Simulation summary

- monoclinic PbSnO$_3$ in C2/m, (001) plane strained biaxially by +0.75%: rev-vdW-DF2 atomic volume 15.8 Å^3/atom; vs experiment: unstrained PbSnO3 (Fd-3m): volume 15.39 Å³/atom (diffraction)
- tetragonal Zr$_2$VSi$_2$ in P4/mbm: PBEsol formation energy per atom -0.83 eV per atom